According to PBEsol, BaLaNO in R3m (-2.4% equibiaxial strain in (0001)) has an atomic volume of 19 Å³/atom.
According to r2SCAN+rVV10, Ti5NbIr6 in Immm has an atomic volume of 15 Å³/atom.
According to MACE-MPA-0 (machine-learned potential), V4FeIr5 in P4/mmm has an atomic volume of 14 Å³/atom.
At the vdW-DF-cx level, MgHg2STe2 in P3m1 shows an atomic volume of 31 Å³/atom.
According to BLYP+D3, In3AlN4 in Cm has an atomic volume of 15 Å³/atom.
At the r2SCAN level, SnPdTe3Se in P3m1 (+0.75% equibiaxial strain in (0001)) shows an atomic volume of 27 Å³/atom.
In the lab, unstrained SrZn2Sb2 (P-3m1) shows a volume of 27.06 Å³/atom (diffraction). According to r2SCAN, SrZn2Sb2 in P-3m1 (+1.2% uniaxial strain along [1-100]) has an atomic volume of 27 Å³/atom.
According to LDA, rock-salt lanthanum bismuthide has an atomic volume of 34 Å³/atom.
According to HSE06, Cu4Zn3 in Immm (pressure: 5 GPa) has an atomic volume of 12 Å³/atom.
At the MACE-MPA-0 (machine-learned potential) level, Hf2Cr3Si in P63/mmc shows an atomic volume of 15 Å³/atom.
According to r2SCAN, Fe3Au8 in C2/m (no spin) has an atomic volume of 16 Å³/atom.
At the PBEsol level, Sn3Pb3C4Ge2 in Pmm2 (uniaxial [100] strain of -1%) shows an atomic volume of 21 Å³/atom.
At the r2SCAN level, ZrMoCN in R3m (pressure: 12 GPa) shows an atomic volume of 11 Å³/atom.
At the PBEsol level, Cs2Rb2KCuSb2 in R-3m (-1% equibiaxial strain in (10-10)) shows an atomic volume of 39 Å³/atom.
At the HSE06 level, HfPtGe in Pnma (+1% equibiaxial strain in (010)) shows an atomic volume of 17 Å³/atom.
At the PBEsol level, MgCdZn5O7 in R3m shows an atomic volume of 12 Å³/atom.